Ni3Si (Pm-3m), Al substituting for Ni, 1 in 24 | hybrid DFT (HSE06) | density of states within about 0.4 eV of the Fermi level 0.270 states/eV per atom
VCr3InTe8 (R3m) | HISS | largest spin moment on one atom 3.510 μB
ZrScTe (P4/nmm) | hybrid DFT (HSE06) | density of states within about 0.2 eV of the Fermi level 0.535 states/eV per atom
ReKF6 (Fm-3m) | TM | net moment 0.2 μB per atom
ZnCoY2 (Fm-3m), Cu on the Co site (Cu_Co), on 1 of 8 sublattice sites | AM05 (remark: doubtful: it includes the strain energy of another functional's geometry) | substitution energy -0.4 eV
Ga2Zn2Ag7 (Imm2) | DFT (r2SCAN) | lattice constant a 4.358 Å | lattice constant b 11.80 Å | lattice constant c 7.137 Å | density 9.275 g/cm³ | mean distance to the nearest neighbour 2.686 Å | shortest distance between two atoms 2.656 Å
In2Sc4LuY3N10 (C2) | DFT (PBEsol) | hole mass (harmonic mean over directions) 0.433 m_e | energy of mixing from Y2Sc2InN5 and Lu2Sc2InN5 in the C2 structure 4.794 meV/atom
M'-yttrium orthotantalate (P2/c), In on the Ta site (In_Ta), on 1 of 4 sublattice sites | SevenNet-l3i5 (machine-learned potential) | substitution energy 8.9 eV
PdRuSi4 (R-3m), Al on the Si site (Al_Si) (4-fold site), doped with 25% aluminum | DFT (r2SCAN) (remark: doubtful) | lattice constant c 20.18 Å
Sr2SnI6 (C2/m), sheet, 1 layer | DFT (LDA) | hole mass (harmonic mean over directions) 1.284 m_e
Zn2Cu2PdTi2 (R-3m) | DFT (r2SCAN) | lattice constant a 4.264 Å | lattice constant c 18.50 Å
silver aluminum disulfide (P3m1), Co on the Ag site (Co_Ag), doped with 11.1% cobalt | DD-RSH-CAM | calculated widest gap near the Fermi level 2.234 eV | calculated gap between filled and empty levels 2.234 eV | net spin moment of the cell 2 μB | largest spin moment on one atom 1.989 μB [expt.: AgAlS2 (I-42d): band gap 3.19 eV (the energy of the direct band-edge exciton, at 300 K, by thermoreflectance spectroscopy, on a single crystal)]